DFT results

When sodium at the magnesium position (Na(Mg)) in chalcopyrite magnesium silicon diphosphide (1 out of 16) is calculated with r²SCAN50 (remark: doubtful: the k-mesh, or the interpolation on it, may be too coarse), the calculated largest gap near E_F is 2.140 eV. In experiments on undoped MgSiP2 (I-42d), the band gap is 2.2 eV.
We ran PBEsol on orthorhombic Sr₄SeTe₃ (Cmmm) and found that its m_h* (harmonic average over directions) is 0.363 m_0, its G_VRH is 23.28 GPa, its Hill Young's modulus E_H is 57.89 GPa, its Poisson's ratio from the Hill-averaged bulk and shear moduli is 0.243, its longitudinal sound velocity v_l (polycrystalline) is 3.752 km s⁻¹ and its polycrystalline transverse sound velocity is 2.186 km s⁻¹.
When monoclinic HfZr₃Si₈ (Cm) is calculated with PET-OMAD-S (machine-learned potential), the ΔE_f is -0.7 eV per atom.
When tetragonal SrNiGa₃ (I4mm) is calculated with r2SCAN, the D(E) averaged from about 0.4 eV below to about 0.4 eV above E_F is 0.472 states/eV per atom.
We ran r2SCAN on the (10-10) surface of Ti2Sn (P63/mmc) (16.3 Å film) and found that its D(E) averaged from about 0.2 eV below to about 0.2 eV above E_F is 0.820 states/eV per atom.
We ran PBEsol on cubic TiMnRuAl(110) surface (F4̄3m) (thickness t = 8.4 Å) and found that its E_surf is 2.4 J/m².
We ran LDA on Br substituting for S in KNaS (Pnma) (1 in 8) and found that its calculated largest gap near E_F is 1.973 eV and its calculated gap between the highest occupied and lowest unoccupied levels is 0.000 eV.
When monoclinic Ta₆VMo₅C₂N₆ (Cm) (two solute atoms near each other) is calculated with HSE06 (remark: doubtful: it includes the strain energy of another functional's geometry), the pair interaction energy E_int (negative values indicate attraction) is -0.824 eV.
When nickel at the palladium position (Ni(Pd)) (4-fold site) in orthorhombic Sr₂PtPd₃Si₄ (C222) (1 out of 9) is calculated with PET-OMat-S (machine-learned potential), the substitution energy E_sub is 0.5 eV.
When tetragonal La₂InGa₄Al₃ (P4̄m2) is calculated with PBEsol (remark: doubtful: it relaxed to a cell whose proportions differ from the given one's by over 8%), the D(E) averaged from about 0.4 eV below to about 0.4 eV above E_F is 0.475 states/eV per atom.
We ran rev-vdW-DF2 on a neutral missing barium atom (v(Ba)) (14-fold site) in monoclinic Ba₆Ag₅Ga (C2/m) (24-atom host supercell) (remark: doubtful: the cell, or its vacuum, may be too small for this result) and found that its D(E) averaged from about 0.4 eV below to about 0.4 eV above E_F is 0.725 states/eV per atom.
We ran r2SCAN on tetragonal MnCo₄Ni₄(100) surface (I4/mmm) (thickness t = 14.8 Å) and found that its E_surf is 2.5 J/m².